Calculated properties

Task: estimate the GGA-PBEsol result for a (101)-oriented surface of tetragonal GaGeNb4 (space group No. 124) (d_slab = 10.0 Å).
Answer: density of states within about 0.2 eV of the Fermi level 0.829 states/eV per atom

Q: What does LDA give for a (11-20)-oriented surface of rhombohedral AlAsGaSb (space group No. 160) (d_slab = 4.2 Å) (remark: doubtful: it includes the strain energy of another functional's geometry)?
A: The surface energy is 0.59 J/m².

Q: What does PET-OMat-S (machine-learned potential) give for the (110) surface of Fe2Co2Ni (space group I4mm) (3.5 Å film)?
A: The surface energy is 2.43 J/m².

Q: What does HSE06 give for Mn substituting for Co (site 3 of 5) in RuCo5Ni4 (space group Pm) (20% Mn)?
A: The density of states within about 0.4 eV of the Fermi level is 0.371 states/eV per atom, the spin polarisation near the Fermi level is -33.24 %, the net spin moment of the cell is 15.96 μB and the largest spin moment on one atom is 3.875 μB.

Q: What does HSE12s give for the (100) surface of α-VIr (space group Cmmm) (8.6 Å film) (remark: doubtful: it includes the strain energy of another functional's geometry)?
A: The surface energy is 3.77 J/m².

Task: estimate the vdW-DF-cx result for monoclinic Au2HfHgLi2 (space group No. 8) (remark: doubtful: it includes the strain energy of another functional's geometry).
Answer: energy of formation -0.32 eV per atom

Q: What does GGA-PBEsol give for a (11-20)-oriented surface of rhombohedral AlBa2GaPd6 (space group No. 148) (d_slab = 6.6 Å)?
A: The mean distance to the nearest neighbour is 2.550 Å, the distance between the film's outermost nuclei is 6.074 Å and the shortest distance between two atoms is 2.410 Å.

Measurements on Zn0.75Mg0.25S (alloy, P63mc) find a band gap of 3.95 eV (film, 300 K, optical transmission).
Q: What does HISS give for a (010)-oriented surface of monoclinic MgS4Zn3 (space group No. 8) (d_slab = 7.7 Å)?
A: The calculated band gap is 4.44 eV.

Task: estimate the LDA result for hexagonal GeN3Ti4 (space group No. 194).
Answer: density of states within about 0.4 eV of the Fermi level 0.468 states/eV per atom

Q: What does HSEsol give for rhombohedral MgSc3Se8Y3 (space group No. 166)?
A: The density of states within about 0.4 eV of the Fermi level is 0.244 states/eV per atom.

Q: What does PBEsol+DMFT give for a (100)-oriented surface of monoclinic Ni3Pt4W2 (space group No. 12) (d_slab = 8.1 Å)?
A: The largest lasting moment of a d shell in the paramagnet is 0.410 μB, the largest instantaneous moment of a d shell is 1.041 μB and the mass enhancement of the quasiparticles is 1.415.

Task: estimate the PBEsol+D3(BJ) result for Cd3Zn2Se3S2 (space group Cm) (remark: doubtful: it includes the strain energy of another functional's geometry).
Answer: energy of formation -0.57 eV per atom